DFT results

Within PBEsol, 2H-aluminum monophosphide (10-10) (16.7 Å slab) is found to have a CBM depth below vacuum of 3.97 eV.
Within PBE, a sheet of Hf3SSe5 (Cm) (2 layers) is found to have a CBM depth below vacuum of 5.07 eV.
Within HSE03, a freestanding sheet of BiSbSe2Te (R3m, rhombohedral) (1-layer) (remark: doubtful: the run may have ended in a false, metastable or unconverged electronic or spin state) is found to have a CBM depth below vacuum of 4.69 eV.
A freestanding sheet of WMo2S6 (Cm, monoclinic) (number of layers: 2) was studied in optB88-vdW (remark: doubtful), where its CBM depth below vacuum equals 4.42 eV.
A freestanding sheet of HfSnS4 (C2/m, monoclinic) (number of layers: 3) was studied in PBE+D3(BJ), where its CBM depth below vacuum equals 6.23 eV.
Within PBEsol, the (111) surface of vacancy-ordered double perovskite rubidium hexachlorotitanate(IV) (Fm-3m, cubic) (17.7 Å slab) is found to have a CBM depth below vacuum of 4.52 eV.
Within rev-vdW-DF2, a freestanding sheet of ordered W0.5Mo0.5S2 (Pmmn, orthorhombic) (1-layer) is found to have a CBM depth below vacuum of 4.26 eV.
Within rSCAN, ordered InAs0.5Sb0.5 (11-20) (P3m1, trigonal) (8.9 Å slab) is found to have a CBM depth below vacuum of 3.92 eV.
A freestanding sheet of CdI2-type hafnium(IV) selenide (1-layer) was studied in LDA, where its CBM depth below vacuum equals 5.26 eV.
A freestanding sheet of ordered In0.5Ga0.5Te (P63mc, hexagonal) (number of layers: 2) was studied in LDA (remark: doubtful), where its CBM depth below vacuum equals 4.32 eV.
Within PBE0@PBE, Si2CN4 (100) (Aea2, orthorhombic) (11.1 Å slab) is found to have a CBM depth below vacuum of 1.97 eV.
ordered In0.8Ga0.2As (11-20) (R3m, rhombohedral) (6.4 Å slab) was studied in PBEsol, where its CBM depth below vacuum equals 4.60 eV.
Within HSE06, sodium bismuth disulfide (11-20) (R-3m, rhombohedral) (6.1 Å slab) is found to have a CBM depth below vacuum of 3.85 eV.
Within r2SCAN+D3(BJ), a freestanding sheet of ordered MoS1.5Se0.5 (C2/m, monoclinic) (number of layers: 3) (remark: doubtful) is found to have a CBM depth below vacuum of 4.09 eV.
Within PBE+D3(BJ), cadmium silicon diarsenide (11-20) (R3m, rhombohedral) (8.2 Å slab) is found to have a CBM depth below vacuum of 4.39 eV. In experiments on CdSiAs2 (chalcopyrite, I-42d), the electron affinity is 3.85 eV.
Within PBEsol, the (11-20) surface of CdGePAs (R3m) (8.1 Å film) is found to have a CBM depth below vacuum of 4.65 eV.
Within PBEsol, wurtzite indium monoarsenide (10-10) (P63mc, hexagonal) (7.5 Å slab) is found to have a CBM depth below vacuum of 4.12 eV. Experimentally, InAs (zincblende, F-43m) has an electron affinity of 4.9 eV (298 K).
A freestanding sheet of SiH (P-3m1, trigonal) (number of layers: 5) was studied in rev-vdW-DF2, where its CBM depth below vacuum equals 3.32 eV.
LaSO (110) (Cmce, orthorhombic) (5.4 Å slab) was studied in LDA, where its CBM depth below vacuum equals 2.07 eV.
Within PBEsol, CuPt-ordered GaP0.5As0.5 (11-20) (5.9 Å slab) is found to have a CBM depth below vacuum of 4.98 eV.
The (110) surface of zinc-blende GaN (F-43m) (11.3 Å film) was studied in WC, where its CBM depth below vacuum equals 4.10 eV. Measurements on GaN (P63mc) find an electron affinity of 4 eV.
Within LDA, the (11-20) surface of Sn2GePb (P3m1) (4.6 Å film) is found to have a CBM depth below vacuum of 4.51 eV.
Within PBEsol+D3(BJ), a sheet of Sb2Se3 (Pnma) (2 layers) is found to have a CBM depth below vacuum of 4.28 eV. Measurements on Sb2Se3 (Pnma) find an electron affinity of 4.15 eV.
Within vdW-DF-cx, a freestanding sheet of PbBrI (R3m, rhombohedral) (1-layer) (remark: doubtful) is found to have a CBM depth below vacuum of 3.53 eV.
stannic sulfide (110) (I-42d, tetragonal) (11.7 Å slab) was studied in HSE06@PBE, where its CBM depth below vacuum equals 4.63 eV. Experiment gives SnS2 (P-3m1) an electron affinity of 4.24 eV.
The (110) surface of zinc-blende CdS (F-43m) (14.6 Å film) was studied in LDA, where its CBM depth below vacuum equals 4.95 eV. Measurements on CdS (P63mc) find an electron affinity of 4.8 eV (single crystal, photoemission).
Within LDA, AlB2N3 (010) (Cm, monoclinic) (6.6 Å slab) is found to have a CBM depth below vacuum of 2.94 eV.
BaCdSbF (100) (P4/nmm, tetragonal) (6.8 Å slab) was studied in HSE06@PBE, where its CBM depth below vacuum equals 2.55 eV.
Within r²SCAN, silver orthothiophosphate (100) (Pmn21, orthorhombic) (7.5 Å slab) is found to have a CBM depth below vacuum of 3.45 eV.
Within RPBE, Mg2PCl (11-20) (P3m1, trigonal) (11.9 Å slab) is found to have a CBM depth below vacuum of 3.21 eV.
magnesium monosulfide (10-10) (P63mc, hexagonal) (3.5 Å slab) was studied in r²SCAN, where its CBM depth below vacuum equals 2.24 eV.
wurtzite zinc monoxide (10-10) (P63mc, hexagonal) (8.5 Å slab) was studied in HSE06@PBE, where its CBM depth below vacuum equals 4.72 eV. In the lab, it shows an electron affinity of 4.6 eV ((10-10) face).